Calculated properties

- BeB2C2 (Pnnm): PET-OMAD-S (machine-learned potential) cell volume per atom 7.4 Å³ per atom
- niobium iron antimonide half-Heusler, biaxially strained by -3% in the (001) plane: PBEsol cell volume per atom 16.3 Å³ per atom
- PdBaTe (I4_1md, tetragonal): r2SCAN cell volume per atom 29.6 Å³ per atom
- Ni3Ge (P63/mmc), +2.4% uniaxial strain along [1-100]: PBEsol cell volume per atom 11.1 Å³ per atom
- rutile SnO2 (P42/mnm): r²SCAN+D3(BJ)-ATM cell volume per atom 12.0 Å³ per atom [measured: volume 11.92 Å³/atom (diffraction)]
- Nb2Pt (I4/mcm), at 12 GPa: PBEsol cell volume per atom 16.5 Å³ per atom
- Na2LiOCl (P4/mmm): r2SCAN cell volume per atom 15.5 Å³ per atom
- ZrYN2 (P4/mmm, tetragonal): PBEsol cell volume per atom 12.9 Å³ per atom
- Hg2Pb2STe3 (R3m, rhombohedral): r2SCAN cell volume per atom 37.9 Å³ per atom
- AlAgMg2Se4 (I-42m, tetragonal), biaxially strained by +1.6% in the (001) plane: HISS cell volume per atom 25.6 Å³ per atom
- Ba2SiGeO6 (P2_1, monoclinic): vdW-DF2 cell volume per atom 17.7 Å³ per atom
- TaNb3AsBi3 (Pmm2, orthorhombic), under uniaxial strain of +2.4% in the [010] direction: HISS cell volume per atom 21.1 Å³ per atom
- Al4Cu2Rh (I4/mmm, tetragonal): LDA cell volume per atom 14.1 Å³ per atom
- β-mercury sulfide: SOGGA11 cell volume per atom 28.7 Å³ per atom [measured: volume 25.05 Å³/atom (diffraction)]
- Sn3AgAu4 (Pmm2, orthorhombic): HSE06 cell volume per atom 22.2 Å³ per atom
- VSc3O4Br4 (Fmm2, orthorhombic), pressure: 6 GPa: CHGNet 0.3.0+D3(BJ) (machine-learned potential) cell volume per atom 17.7 Å³ per atom
- Ni2PtTi (P4/mmm, tetragonal): PET-OMat-S (machine-learned potential) cell volume per atom 13.0 Å³ per atom
- WCd2MgO6 (R3, rhombohedral), pressure: 2.5 GPa: PBEsol cell volume per atom 11.4 Å³ per atom
- CaSnO3 (Imma): rigid-ion Morse (force field) cell volume per atom 12.5 Å³ per atom [measured: CaSnO3 (Pm-3m): volume 10.97 Å³/atom (diffraction)]
- ordered Sn0.25Si0.25Ge0.5 (P-4m2, tetragonal): r2SCAN cell volume per atom 24.8 Å³ per atom
- ZnNiRhZr (F-43m, cubic): r²SCAN-L cell volume per atom 15.0 Å³ per atom
- indium bismuthide (P4/nmm, tetragonal): r2SCAN (remark: doubtful: it relaxed to a cell whose proportions differ from the given one's by over 8%) cell volume per atom 31.6 Å³ per atom [measured: volume 29.88 Å³/atom (diffraction)]
- Mg2CaBaSr2P2As2 (Cm, monoclinic): LDA cell volume per atom 26.6 Å³ per atom
- LuHAt2 (P6_3/mmc, hexagonal): r²SCAN+D3(BJ)-ATM cell volume per atom 27.6 Å³ per atom
- SnHgCu2S4 (I-42m, tetragonal), biaxially strained by +0.75% in the (001) plane: PBEsol cell volume per atom 20.9 Å³ per atom
- La2Mn4Al3GaC2 (I4mm): r2SCAN cell volume per atom 16.3 Å³ per atom
- Ti4PbO9 (C2, monoclinic): r2SCAN cell volume per atom 13.7 Å³ per atom
- AgCrTe4 (P2/m, monoclinic): r2SCAN (remark: not the ground state) cell volume per atom 28.6 Å³ per atom
- Ba4AsBiO (I4mm, tetragonal): r2SCAN cell volume per atom 35.8 Å³ per atom
- SrMgC2O6 (R-3): SevenNet-l3i5 (machine-learned potential) cell volume per atom 11.9 Å³ per atom
- Cs3TeO4F (P-43m, cubic), biaxially strained by +1.5% in the (111) plane: PBEsol cell volume per atom 26.1 Å³ per atom
- AlGaHgTe3Se (P1, triclinic): PET-OMAD-S+D3(BJ) (machine-learned potential) cell volume per atom 28.4 Å³ per atom